DFT results

Q: What does PBEsol give for cubic perovskite cadmium zirconate?
A: The volume is 13.7 Å³/atom.

Task: estimate the PBEsol result for orthorhombic chromium(III) tantalate (No. 65).
Answer: calculated band gap 0.00 eV
In experiments on CrTaO4 (alloy, P42/mnm), the band gap is 2.82 eV (UV-vis diffuse reflectance).

Task: estimate the r2SCAN result for orthorhombic KBiHf2O6 (No. 25).
Answer: mean electron mass 1.21 m_e

Task: estimate the PET-MAD-S 1.6 (machine-learned potential) result for Ca2FeMoO6 double perovskite (+3% biaxial strain in (010), no Poisson relaxation).
Answer: energy relative to the unstrained cell 23.61 meV/atom and mean in-plane stress, positive in tension 10.82 GPa

Q: What does LDA give for cubic zirconium(IV) oxide?
A: The mean electron mass is 0.73 m_e.

Q: What does SCAN give for B2 AlCo (No. 221)?
A: The mean Fermi velocity is 3.069 10⁵ m/s.

Q: What does PBE give for tetragonal LiLaBi2 (No. 129) (-1.5% [110] uniaxial strain)?
A: The volume is 28.7 Å³/atom.

Task: estimate the GLLB-SC result for MgGeP2 (I-42d).
Answer: hole mass (harmonic mean over directions) 0.322 m_e